DFT results

- SnTiO3 (R-3c): LAK (remark: doubtful: it includes the strain energy of another functional's geometry) formation energy from the elements -2.43 eV/atom
- PtRu2W (Amm2), -3% biaxial strain parallel to (001), zero out-of-plane strain: mBEEF theoretical band gap 0.00 eV
- In8Cu2AuNi (I4/mmm): r²SCAN average volume per atom 21.1 Å3/atom
- IrRuNb2O8 (Imm2): TPSS (remark: doubtful: it includes the strain energy of another functional's geometry) formation energy from the elements -1.83 eV/atom
- wolframite-type MoMgO4: HSE06+BSE EB of the lowest-lying direct exciton 0.913 eV, lowest bright exciton energy 3.112 eV, onset energy of strong light absorption (abs. coeff. 10/μm) 3.016 eV, R(589 nm) 15.98 %, optical constant n at 589 nm 2.332 [experimental value: MoMgO4 (C2/m): refractive index = 1.84 (powder, at 589 nm, greatest principal value, grain immersion in white light)]
- TiHfC (R3m): SevenNet-l3i5 (machine-learned potential) formation energy from the elements -0.71 eV/atom
- Mg8SeTe7 (Fmm2), +1.5% biaxial strain in the (100) plane, other dimensions held: HSE06 average nearest-neighbor distance ⟨dNN⟩ 2.754 Å, shortest Se–X distance (X in the first shell) 2.636 Å, distance from selenium to the furthest atom in its first coordination sphere 2.638 Å
- SnNiPd (P4/nmm): LDA average volume per atom 15.2 Å3/atom